paraelectric Sn2P2S6: calculated and measured properties

Volume. Calculations give 24.68 Å³/atom with MACE-MPA-0 (machine-learned potential), 22.98 Å³/atom with r²SCAN+rVV10, 24.27 Å³/atom with DFT-PBE, 23.97 Å³/atom with DFT (r2SCAN) and 24.22 Å³/atom with PET-OMat-S (machine-learned potential). Experiment gives 22.66 Å³/atom (diffraction).